Simulation summary

| Crystal | Symmetry | System | Theory | Remark | Result | experiment |
|---|---|---|---|---|---|---|
| rhombohedral Ta$_{4}$MoC$_{5}$ | R$\bar{3}$m | +0.75% biaxial strain in the (10-10) plane | BLYP | - | density of states within about 0.2 eV of the Fermi level 0.370 states/eV per atom | - |
| monoclinic ScTaO$_{4}$ | P2$_{1}$ | - | GW (G0W0@PBE) | - | calculated smallest direct gap 4.615 eV | - |
| AlB2-type HfB$_{2}$ | P6/mmm | -3% uniaxial strain along [0001] | r²SCAN | - | lowest optical phonon at the zone centre (negative if imaginary) 467.1 cm⁻¹ | - |
| GaScAl2O6 | R3 | -1.5% biaxial strain in the (0001) plane | PBEsol | - | strain normal to the (0001) plane 1.108 % | - |
| FeCrB7C | Pm | - | PBEsol | - | density 4.617 g/cm³; mean distance to the nearest neighbour 1.758 Å; lattice constant a 4.634 Å; lattice constant b 2.868 Å; lattice constant c 5.291 Å; β of the conventional cell 90.26 ° | - |
| trigonal MgGeN$_{2}$ | P3m1 | at 6 GPa | PBEsol | doubtful | shortest distance from N to its first shell of neighbours 1.747 Å | - |
| rhombohedral NbSSe | R3m | - | r²SCAN | - | density of states within about 0.2 eV of the Fermi level 0.857 states/eV per atom; mean Fermi velocity 2.377 10⁵ m/s | - |
| monoclinic Sr$_{2}$ZrRuO$_{6}$ | C2/m | +1% uniaxial strain along [100] | MACE-MPA-0 (machine-learned potential) | - | volume 13.5 Å³ per atom | - |
| rhombohedral RbSn$_{2}$As$_{3}$O$_{12}$ | R$\bar{3}$ | on the lattice of RbSn2P3O12 | PBEsol | - | calculated smallest direct gap 2.918 eV | - |
| γ-MoC | P$\bar{6}$m2 | at 12 GPa | PBE | - | lowest optical phonon at the zone centre (negative if imaginary) 558.4 cm⁻¹ | - |
| Ga3PAs2 | P3m1 | - | GFN1-xTB (tight binding) | - | shear modulus (Hill average) 30.52 GPa; Young's modulus (Hill average) 78.40 GPa; elastic constant C11 106.1 GPa; elastic constant C12 43.90 GPa; elastic constant C13 33.47 GPa; elastic constant C33 111.5 GPa | - |
| Cr2Zr2C3Si | P3m1 | - | SevenNet-0 (machine-learned potential) | - | shear modulus (Hill average) 83.93 GPa; Young's modulus (Hill average) 223.0 GPa; elastic constant C11 303.4 GPa; elastic constant C12 169.4 GPa; elastic constant C13 178.0 GPa; elastic constant C33 294.6 GPa | - |
| In3PAs2 | C2221 | - | rev-vdW-DF2 | - | calculated band gap 0.00 eV | In3PAs2 (alloy, F-43m): band gap = 0.7 eV (0 K, transmission edge and photoluminescence) |
| rhombohedral VTaCSi | R3m | +2.4% biaxial strain in the (0001) plane | r²SCAN | - | density of states within about 0.2 eV of the Fermi level 0.813 states/eV per atom; mean Fermi velocity 3.719 10⁵ m/s | - |
| tetragonal Cs$_{2}$PbSnBr$_{6}$ | P4/mmm | +3.6% uniaxial strain along [100] | PBE | - | lattice constant c 11.85 Å; density 4.099 g/cm³; mean distance to the nearest neighbour 3.216 Å; shortest distance from Sn to its first shell of neighbours 2.924 Å; longest distance from Sn to its first shell of neighbours 3.086 Å; mean transverse strain -0.472 % | - |
| monoclinic ordered AgGa$_{0.5}$Al$_{0.5}$O$_{2}$ | P2/m | at 7.5 GPa | PBE | - | calculated band gap 1.13 eV | - |
| Ba2TiMnO6 | Fm-3m | - | PBEsol | not the ground state | volume 12.0 Å³ per atom | - |
| cubic GaP | - | +1.2% biaxial strain in the (001) plane | PBE | - | mean electron mass 0.10 electron masses | GaP (F-43m): electron mass = 0.25 m_e (n-type, cyclotron mass, B along [100], pulsed-field cyclotron resonance) |
| rhombohedral Ga$_{2}$PBi | R3m | -1% uniaxial strain along [0001] | SevenNet-l3i5 (machine-learned potential) | - | volume 26.1 Å³ per atom | - |
| rhombohedral ordered Mg$_{0.5}$Zn$_{0.5}$O | R$\bar{3}$m | -2.4% uniaxial strain along [1-100] | PBEsol | - | static permittivity 16.1 | - |
| monoclinic TaVO$_{5}$ | P2$_{1}$/m | +4.5% shear strain between [100] and [010] | AM05 | doubtful | mean electron mass 3.64 electron masses | - |
| SnCO4 | P4/nbm | - | LDA | - | density of states within about 0.4 eV of the Fermi level 0.061 states/eV per atom | - |
| Si4CGe3 | Amm2 | - | PBE | - | volume 18.8 Å³ per atom | - |
| orthorhombic HfSi$_{2}$O$_{6}$ | C222 | - | PBE | - | volume 17.1 Å³ per atom | - |